Calculated properties

Crystal, Symmetry, Method, Result, lab value
La6IrP2S3, No. 12, r2SCAN+rVV10, atomic volume 26.4 Å3/atom, -
Ba2CdNpO6, No. 14, r2SCAN shifted to the HSE06 gap, RI at 589 nm (along b) 2.12; principal refractive index at 589 nm (axis nearly normal to the ab plane) 2.13; principal refractive index at 589 nm (9° from a) 2.14, -
TlBi2InO6, No. 146, r2SCAN, m_e* 2.20 m0, -
MnGa, C2/m, r2SCAN, worst-axis ρ_0λ 32.0 ×10⁻¹⁶ Ω m², -
Rb2MnTe2, No. 72, r2SCAN+rVV10, zz component of the Rb electric-field-gradient tensor in its principal axis system -1.53 ×10²¹ V/m²; Rb quadrupolar asymmetry parameter η_Q 0.15; magnitude of e²qQ/h at the Rb site 4.93 MHz; highest ν_NQR(Rb) 2.47 MHz; zz component of the Mn electric-field-gradient tensor in its principal axis system -0.94 ×10²¹ V/m²; Mn quadrupolar asymmetry parameter η_Q 0.63, -
SrCa2Ir, Pnma, r2SCAN, "absorption cross section per particle volume (C_abs/V) for a small sphere immersed in water, 400 to 700 nm 24 μm²/μm³; absorption cross section per particle volume (C_abs/V) for a small sphere immersed in water, 700 to 1350 nm 7.3 μm²/μm³", -
SrPdSi, No. 14, r2SCAN, zz component of the Sr electric-field-gradient tensor in its principal axis system 2.20 ×10²¹ V/m²; Sr quadrupolar asymmetry parameter η_Q 0.94; magnitude of e²qQ/h at the Sr site 16.2 MHz; highest ν_NQR(Sr) 2.49 MHz; zz component of the Pd electric-field-gradient tensor in its principal axis system 11.0 ×10²¹ V/m²; Pd quadrupolar asymmetry parameter η_Q 0.41, -
KGaO2, No. 61, r2SCAN, occupation n_3p per K atom 5.9; K 3p-band center vs. VBM (occupied states) -11.61 eV; occupation n_4s per Ga atom 0.5; Ga 4s-band center vs. VBM (occupied states) -4.91 eV; occupation n_4p per Ga atom 0.9; Ga 4p-band center vs. VBM (occupied states) -2.58 eV, -
CoPtSbO6, P42nm, r2SCAN+U, band gap pressure coefficient 7.7 meV/GPa; computed V(dE_g/dV) -1.76 eV; computed dE_g^dir/d ln V -1.78 eV; d(log moment)/d(log volume) 0.02; bulk modulus under hydrostatic loading 227 GPa, -
Hf2ZrSe6, No. 12, r2SCAN + spin-orbit coupling, valence-band Δ_SO 0.51 eV; valence-band spin-splitting energy 0.00 meV; valence-band spin-splitting coefficient α 0.00 eV Å; conduction band spin-splitting energy 0.00 meV; conduction-band spin-splitting coefficient α 0.00 eV Å, -
lanarkite-type Pb2O(SeO4), -, r2SCAN shifted to the HSE06 gap, direct absorption onset at α = 1 μm⁻¹ 4.09 eV; computed optical absorption onset relative to E_g 0.43 eV; direct absorption onset at α = 10 μm⁻¹ 5.05 eV; absorption coefficient at 589 nm from direct transitions 0.00 per μm; ideal solar cell efficiency for a 0.5 μm thick absorber with direct absorption only 0.0 %, -
RaNH, No. 107, r2SCAN shifted to the HSE06 gap, computed optical absorption onset relative to E_g 0.59 eV; direct absorption onset at α = 10 μm⁻¹ 3.79 eV; absorption coefficient at 589 nm from direct transitions 0.00 per μm; ideal solar cell efficiency for a 0.5 μm thick absorber with direct absorption only 9.5 %, -
EuNiGe3, No. 107, r2SCAN, d(log moment)/d(log volume) 0.03; bulk modulus under hydrostatic loading 90.2 GPa, bulk modulus 79 GPa (high-pressure XRD)
Li5MnOF5, No. 187, HSE06, computed energy band gap 3.58 eV, -
CsK2CdCl5, No. 71, r2SCAN+rVV10, magnitude of e²qQ/h at the K site 1.85 MHz; highest ν_NQR(K) 0.937 MHz; zz component of the Cd electric-field-gradient tensor in its principal axis system -1.09 ×10²¹ V/m²; Cd quadrupolar asymmetry parameter η_Q 0.83, -
TaRhAu, Imm2, r2SCAN, Ta 5d projected DOS at the Fermi level (states/eV per Ta atom) 0.62; Rh 4d projected DOS at the Fermi level (states/eV per Rh atom) 0.38; Au 5d projected DOS at the Fermi level (states/eV per Au atom) 0.056, -